Calculations on ZnGaAlS4 in I-4 (-1.2% biaxial strain parallel to (001)) with MACE-MPA-0 (machine-learned potential) yield a volume of 21.4 Å³/atom.
With PBEsol, we obtain for SrAlO3 in Pm-3m a volume of 10.9 Å³/atom.
Calculations on In4NP2As in Pm with PBEsol yield a volume of 23.1 Å³/atom.
With PBEsol, we obtain for TlAs2 in P6/mmm a volume of 21.9 Å³/atom.
Calculations on Zr3W3C5 in Cm (-2% biaxial strain parallel to (001)) with rev-vdW-DF2 yield a volume of 12.2 Å³/atom.
Calculations on chalcopyrite CdSiAs2 (uniaxial strain ∥ [001]: -1%) with r2SCAN yield a volume of 23.9 Å³/atom.
With r2SCAN, we obtain for ZrIrCo in Imma (-0.5% biaxial strain parallel to (010)) a volume of 15.0 Å³/atom.
With CHGNet 0.3.0 (machine-learned potential), we obtain for MnS in P63/mmc (remark: not the ground state; doubtful: it relaxed to a cell whose proportions differ from the given one's by over 8%) a volume of 13.0 Å³/atom. Experiment gives MnS (F-43m) a volume of 21.95 Å³/atom (diffraction).